Li2ZnBr4 (Pnma): theory against experiment

Volume
- calculated, r2SCAN+rVV10: 23.98 Å³/atom
- calculated, r²SCAN: 24.75 Å³/atom
- measured: 24.79 Å³/atom (diffraction)